Simulation summary

rhombohedral MgCN2 in R-3m by DFT (PBE) => atomic volume 11.2 A^3/atom
MoSTe, 2D sheet, +2% uniaxial strain along a shortest lattice vector by DFT (r2SCAN) => computed band gap Eg 0.90 eV
monoclinic Sn2In2Cu in C2/c, -4.5% uniaxial strain along [010] by DFT (PBEsol) => density of electronic states g(E) within roughly 0.2 eV on either side of the Fermi level 0.402 states/eV per atom, strain-induced change in total energy 8.429 meV atom⁻¹
HfSi in P63/mmc, at 6 GPa by DFT (PBE) => volumetric change -4.891 %
monoclinic Sn7Si in Cm, +1.5% biaxial strain in the (001) plane by DFT (PBEsol) => atomic volume 33.3 A^3/atom
rhombohedral ZrSr4O6 in R-3c by DFT (PBEsol) => ρ_calc 5.263 g cm⁻³, nearest-neighbor distance averaged over all atoms 2.266 angstrom, a-axis lattice constant 9.872 angstrom, c-axis lattice parameter 12.06 angstrom, d_avg (Sr site to first-shell neighbours) 2.649 angstrom
WSSe in R3m by PET-OMat-S (machine-learned potential) (remark: doubtful: it includes the strain energy of another functional's geometry) => formation enthalpy -0.65 eV per atom
tetragonal Sn3Ni2Lu12 in I4/mmm by DFT (PBE) => atomic volume 25.6 A^3/atom
cubic Cs2GeCl6 in Fm-3m, -0.75% biaxial strain in the (001) plane by DFT (PBEsol) => static εr 5.7
trigonal Pt2Sn2S7Se in P3m1, -1.5% biaxial strain in the (0001) plane by PBE+D3(BJ) => effective mass of electrons 0.40 m_0
In2AlGaSb2As2 in Fmm2 by DFT (PBEsol) => formation enthalpy -0.15 eV per atom
TiPt2Se6 in P-3m1, +2.4% uniaxial strain along [1-100] by PBE+D3(BJ) => computed band gap Eg 0.00 eV
alpha-MoSi2 in I4/mmm, +2.4% uniaxial strain along [001] by PET-MAD-S 1.6 (machine-learned potential) => minimum optical phonon frequency ω_min at the Γ point (imaginary modes negative) 256.1 cm^-1
tetragonal LiOH in P4/nmm by DFT (r2SCAN) => computed band gap Eg 4.94 eV
monoclinic Sn3GeO8 in P2/m by DFT (PBE) => a-axis lattice constant 4.732 angstrom, unit-cell edge length b 3.173 angstrom, c-axis lattice parameter 9.499 angstrom, ρ_calc 6.483 g cm⁻³, nearest-neighbor distance averaged over all atoms 2.012 angstrom, conventional-cell β 90.65 °
hexagonal BP in P6_3/mmc by DFT (LDA) => atomic volume 15.4 A^3/atom [measured: BP (F-43m): volume = 11.77 Å³/atom (diffraction)]
tetragonal HfTi2CN2 in I4mm, -2.4% biaxial strain in the (001) plane by PET-MAD-S 1.6 (machine-learned potential) => strain-induced change in total energy 26.04 meV atom⁻¹, half-trace of the in-plane stress tensor (compression negative) -17.44 GPa
cubic Cr4InAuS8 in F-43m, spins alternating (001) planes by PBE+rVV10L (remark: doubtful: it includes the strain energy of another functional's geometry) => energy difference ΔE relative to the ferromagnetically initialised solution 36.55 meV per Cr atom
cubic AgFe3 in Pm-3m by EAM (force field) => GH 42.30 GPa, VRH Young's modulus 112.8 GPa, single-crystal elastic constant C11 144.1 GPa, single-crystal elastic constant C12 96.62 GPa, single-crystal elastic constant C44 62.26 GPa, isotropic Poisson ratio (VRH) 0.333
tetragonal Zr3HfO8 in P-4m2, +1.6% biaxial strain in the (110) plane, other dimensions held by DFT (PBEsol) => nearest-neighbor distance averaged over all atoms 2.073 angstrom, shortest Zr–X distance (X in the first shell) 2.075 angstrom, longest center-to-vertex distance in the Zr coordination polyhedron 2.076 angstrom
rhombohedral GaLuO3 in R3c by HSE06@PBE => computed band gap Eg 5.61 eV
Ga3Al3NAs5 in Pmm2, +1.6% biaxial strain in the (001) plane, other dimensions held by HSE06@PBE => computed band gap Eg 1.07 eV
Mo2SeTe3 in P3m1, -1% uniaxial strain along [0001] by GW (G0W0@PBE) => computed min. direct gap 1.009 eV
monoclinic WSeTe in Pm, +1% biaxial strain in the (001) plane by DFT (r2SCAN) => density of electronic states g(E) within roughly 0.4 eV on either side of the Fermi level 0.263 states/eV per atom